ZnMgO₂ (P6̄m2)
functional: PET-OMat-S (machine-learned potential)
remark: without LO-TO splitting
highest-frequency Γ mode without LO–TO splitting: 487 cm^-1

α-GeTe (R3m)
functional: DFT-r2SCAN
remark: without LO-TO splitting
highest-frequency Γ mode without LO–TO splitting: 156 cm^-1
observed: highest zone-centre phonon = 140 cm⁻¹ (rhombohedral, A1 mode, Raman)

LiBC (P6₃/mmc), at 6 GPa
functional: PET-MAD-S 1.6 (machine-learned potential)
remark: without LO-TO splitting
highest-frequency Γ mode without LO–TO splitting: 1117 cm^-1
observed: LiBC (P63/mmc) at ambient pressure: highest zone-centre phonon = 1172 cm⁻¹ (powder, 295 K, micro-Raman)

AlGaN₂ (P3m1)
functional: DFT-PBEsol
remark: without LO-TO splitting
highest-frequency Γ mode without LO–TO splitting: 700 cm^-1

AlAu₂Hf (Fm3̄m)
functional: PET-OMAD-S (machine-learned potential)
remark: without LO-TO splitting
highest-frequency Γ mode without LO–TO splitting: 201 cm^-1

TiSiO4 (I-4m2)
functional: DFT-PBEsol
remark: without LO-TO splitting
highest-frequency Γ mode without LO–TO splitting: 1072 cm^-1

AlGaPSb (P3m1)
functional: PET-OMAD-S (machine-learned potential)
remark: without LO-TO splitting
highest-frequency Γ mode without LO–TO splitting: 380 cm^-1

TaNbC₂ (P4/nmm)
functional: DFT-PBEsol
remark: without LO-TO splitting
highest-frequency Γ mode without LO–TO splitting: 637 cm^-1